Simulation summary

Within Stillinger-Weber (force field), wurtzite ZnS (P63mc) (+1.5% uniaxial strain along [1-100]) is found to have an energy relative to the unstrained cell of 0.804 meV/atom and a uniaxial stress, positive in tension of 0.885 GPa.
Within DFT (PBEsol), α-hafnium (-0.5% (10-10) biaxial strain) is found to have a volume of 21.5 Å³ per atom. Measurements on unstrained Hf (P63/mmc) find a volume of 22.35 Å³/atom (diffraction).
Ca1 Mg5 P4 (No. 164) was studied in HSE06 hybrid DFT, where its computed smallest direct gap equals 2.789 eV, its hole mass (harmonic mean over directions) equals 0.332 m_e, its shear modulus (Hill average) equals 35.52 GPa, its Young's modulus (Hill average) equals 89.76 GPa, its elastic constant C11 equals 121.1 GPa and its elastic constant C12 equals 51.25 GPa.
zirconium trisulfide (ZrS3) (No. 11) (uniaxial strain ε = +0.75% along [100]) was studied in r2SCAN+rVV10, where its volume equals 21.0 Å³ per atom.